{"formula": "BaFe4O8Pb", "sg": "#44", "xc": "PBE+U", "volume [Å³ per atom]": 15.7}
{"formula": "Ta2Zr3", "sg": "#156", "xc": "EAM (force field)", "remark": "doubtful: it relaxed to a cell whose proportions differ from the given one's by over 8%", "volume [Å³ per atom]": 21.1}
{"formula": "L12 AuNi3", "xc": "revPBE", "volume [Å³ per atom]": 12.9}
{"formula": "CrFe3O6", "sg": "#146", "case": "ε_biax = +1% in the (0001) plane", "xc": "PBE", "volume [Å³ per atom]": 10.1}
{"formula": "O8SiSn3", "sg": "#148", "case": "ε_biax = +3% in the (10-10) plane", "xc": "PBE", "volume [Å³ per atom]": 10.8}
{"formula": "Mn2SSe", "sg": "#156", "case": "ε_biax = +1.6% in the (10-10) plane", "xc": "PBEsol", "remark": "not the ground state", "volume [Å³ per atom]": 23.2}
{"formula": "h-BN", "sg": "P63/mmc", "measured": "volume = 9.04 Å³/atom (diffraction)", "xc": "LDA", "volume [Å³ per atom]": 8.7}
{"formula": "Al3CoCuNi", "sg": "#6", "case": "ε_biax = -1.5% in the (010) plane", "xc": "PBEsol", "volume [Å³ per atom]": 11.8}
{"formula": "GeSi5", "sg": "#187", "xc": "MACE-MPA-0 (machine-learned potential)", "volume [Å³ per atom]": 21.0}
{"formula": "CSi", "sg": "#194", "measured": "CSi (R3m): volume = 10.33 Å³/atom (diffraction)", "xc": "PBEsol", "volume [Å³ per atom]": 8.4}
{"formula": "BiO6Pb2Ta", "sg": "#123", "case": "at p = 3 GPa", "xc": "CHGNet 0.3.0 (machine-learned potential)", "volume [Å³ per atom]": 15.2}
{"formula": "AgCu7O4", "sg": "#10", "xc": "MACE-MPA-0+D3(BJ) (machine-learned potential)", "volume [Å³ per atom]": 13.2}